{"compound": "(010)-oriented YSc4Hf surface", "space_group": "Amm2, no. 38", "system": "9.8 Å thick film", "method": "r2SCAN", "E_vac − E_F [eV]": 3.13}
{"compound": "TaAs2", "system": "(101)-cut slab, ca. 10 Å thick, outermost arsenic exchanged for germanium", "method": "HSE06", "E_vac − E_F [eV]": 4.68}
{"compound": "(110)-oriented Au4Ag surface", "space_group": "C2/m, no. 12", "system": "3.4 Å thick film", "method": "HSE06", "remark": "doubtful", "E_vac − E_F [eV]": 4.86}
{"compound": "(11-20)-oriented HfTi3C2As2 surface", "space_group": "P3m1, no. 156", "system": "4.8 Å thick film", "method": "HSE06", "E_vac − E_F [eV]": 4.00}
{"compound": "(101)-oriented CoNi4Si10 surface", "space_group": "I4/m, no. 87", "system": "9.1 Å thick film", "method": "vdW-DF-C09", "E_vac − E_F [eV]": 4.87}
{"compound": "(010)-oriented RhCu5 surface", "space_group": "C2/m, no. 12", "system": "5.4 Å thick film", "method": "r²SCAN+SOC", "E_vac − E_F [eV]": 4.71}
{"compound": "Hf2CBi", "space_group": "P63/mmc", "system": "(11-20) surface, 3.4 Å film", "method": "PBEsol", "E_vac − E_F [eV]": 4.14}
{"compound": "(100)-oriented Sc5In2Al surface", "space_group": "I4/mmm, no. 139", "system": "6.7 Å thick film", "method": "PBEsol", "E_vac − E_F [eV]": 3.56}
{"compound": "(100)-oriented U2Ir2In surface", "space_group": "P4/mbm, no. 127", "system": "3.8 Å thick film", "method": "r2SCAN", "E_vac − E_F [eV]": 3.12}
{"compound": "Ta2NbGa2", "space_group": "P4/mbm", "system": "(100) surface, 13.7 Å film", "method": "WC", "E_vac − E_F [eV]": 4.14}
{"compound": "(100)-oriented Ta3WMo2 surface", "space_group": "Cmmm, no. 65", "system": "6.9 Å thick film", "method": "r²SCAN+SOC", "E_vac − E_F [eV]": 4.83}
{"compound": "(100)-oriented LaAuZn2Si surface", "space_group": "Imm2, no. 44", "system": "12.7 Å thick film", "method": "r2SCAN", "E_vac − E_F [eV]": 3.83}
{"compound": "(101)-oriented Mg4AlSn surface", "space_group": "P4/mmm, no. 123", "system": "15.4 Å thick film", "method": "r2SCAN", "E_vac − E_F [eV]": 3.68}
{"compound": "(100)-oriented Mo2Co3Si4 surface", "space_group": "Imm2, no. 44", "system": "7.7 Å thick film", "method": "PBEsol", "E_vac − E_F [eV]": 4.74}
{"compound": "SbTeCl", "space_group": "P3m1, no. 156", "system": "two-dimensional structure, N = 3 layers", "method": "TASK", "remark": "doubtful", "E_vac − E_F [eV]": 6.95}
{"compound": "(101)-oriented tetragonal FeSi2 surface", "system": "11.9 Å thick film", "method": "PBEsol", "E_vac − E_F [eV]": 4.61, "experiment": "FeSi2 (Cmce): work function = 4.7 eV (film, ultraviolet photoelectron spectroscopy)"}